DFT results

With DFT-PBEsol, we obtain for V6CrRu5 [Immm] a volume of 12.9 Å³ per atom.
With MACE-MPA-0 (machine-learned potential), we obtain for monoclinic CdAl<sub>4</sub>As<sub>4</sub>Se [Cm] a volume of 24.4 Å³ per atom.
With DFT-PBEsol, we obtain for rhombohedral YBiO<sub>3</sub> [R3c] a volume of 15.3 Å³ per atom.
With SOGGA, we obtain for rhombohedral TaNb<sub>2</sub>Ag<sub>6</sub> [R-3m] a volume of 16.4 Å³ per atom.
With DFT-PBEsol, we obtain for monoclinic SnGe<sub>3</sub>STe<sub>3</sub> [Pm] a volume of 26.0 Å³ per atom.
Calculations on orthorhombic Y<sub>8</sub>O<sub>5</sub>N [C222] with DFT-r2SCAN yield a volume of 16.5 Å³ per atom.
Calculations on hcp In with DFT-PBEsol yield a volume of 25.7 Å³ per atom. In the lab, In (I4/mmm) shows a volume of 26.02 Å³/atom (diffraction).
With r2SCAN+SOC, we obtain for tetragonal NbRh<sub>8</sub> [I4/mmm] a volume of 14.1 Å³ per atom.
Calculations on monoclinic Sn<sub>3</sub>Pb<sub>3</sub>O<sub>8</sub> [Pm] with DFT-PBEsol yield a volume of 16.7 Å³ per atom.
With DFT-PBEsol, we obtain for monoclinic Ti<sub>4</sub>Mo<sub>3</sub> [C2/m] a volume of 15.6 Å³ per atom.
With r2SCAN+D3(BJ), we obtain for monoclinic USb<sub>2</sub>O<sub>6</sub> [C2/m] a volume of 14.8 Å³ per atom. Experiment gives USb2O6 (C2/m) a volume of 14.96 Å³/atom (diffraction).
With DFT-r2SCAN, we obtain for orthorhombic YNi<sub>4</sub>Ge [Cmmm] a volume of 13.7 Å³ per atom.
Calculations on monoclinic Zn<sub>8</sub>AlGa [C2/m] with DFT-HSE06 (remark: doubtful: it relaxed to a cell whose proportions differ from the given one's by over 8%) yield a volume of 15.6 Å³ per atom.
Calculations on Pb4SnSe2Te3 [I4mm] with DFT-PBEsol yield a volume of 31.0 Å³ per atom.
Calculations on tetragonal CaZnGe<sub>2</sub>N<sub>4</sub> [I-4] with DFT-PBEsol yield a volume of 12.4 Å³ per atom.
With PET-OMAD-S (machine-learned potential), we obtain for monoclinic Cu<sub>2</sub>ZrTe<sub>3</sub> [C2/m] a volume of 24.2 Å³ per atom.
With WC, we obtain for Ti4C3O [Pm-3m] a volume of 9.8 Å³ per atom.
Calculations on cubic WPd<sub>12</sub> [Im-3] with DFT-r2SCAN yield a volume of 15.5 Å³ per atom.
With DFT-PBEsol, we obtain for tetragonal NiCu<sub>4</sub>Al<sub>5</sub> [P4/mmm] a volume of 12.6 Å³ per atom.
With DFT-r2SCAN, we obtain for MgZn3O4 [Cmcm] a volume of 12.3 Å³ per atom.
Calculations on monoclinic Ca<sub>2</sub>GaAl<sub>2</sub> [C2/m] with DFT-r2SCAN yield a volume of 24.1 Å³ per atom.
With DFT-r2SCAN, we obtain for Nb3Co4Ag [C2/m] (remark: doubtful) a volume of 14.2 Å³ per atom.
With MACE-MPA-0 (machine-learned potential), we obtain for In2TaNbO8 [C2] a volume of 12.6 Å³ per atom.
Calculations on tetragonal BaInAlTe<sub>4</sub> [P4/nbm] with DFT-PBEsol yield a volume of 36.0 Å³ per atom.